MgMn2Rh3 in P4/mmm, (110) surface, 8.5 Å film
functional: HSE06
net magnetic moment: 1.74 μB/atom

FeTaZr2 in P4mm, (110) surface, 10.9 Å thin film
functional: HSE06
net magnetic moment: 0.21 μB/atom

CrCu2SiSe4 in Fmm2
functional: PBEsol
net magnetic moment: 0.50 μB/atom

CuNi in C2/m, (001) surface, 3.8 Å thin film
functional: LDA
net magnetic moment: 0.11 μB/atom

ZnCr2Se4 in Fd-3m
functional: PBEsol
net magnetic moment: 0.86 μB/atom
experimental value: saturation moment per atom 0.82 μB (spinel, in a saturating field, 5 K, magnetometry)

MnCuCs2Cl6 in I4/mmm, (100) surface, 3.6 Å thin film
functional: HSE06
net magnetic moment: 0.40 μB/atom

CrLiCs2Br6 in P-3m1, (11-20) surface, 11.2 Å thin film
functional: r2SCAN
net magnetic moment: 0.30 μB/atom

GaZnFe4 in C2/m
functional: HSE06
net magnetic moment: 1.68 μB/atom

TiV2Ta3Ge3 in Amm2
functional: r2SCAN
net magnetic moment: 0.36 μB/atom

TiHoGe in P4/nmm, (001) surface, 7.6 Å thin film
functional: r2SCAN
remark: doubtful: the cell isn't fully relaxed
net magnetic moment: 1.53 μB/atom

CoIr6Ru5 in Immm
functional: r2SCAN
net magnetic moment: 0.19 μB/atom

PtIr2Fe, (100)-cut slab, roughly 8 Å in thickness, outermost Fe sites occupied by Ru
functional: PBEsol
net magnetic moment: 0.33 μB/atom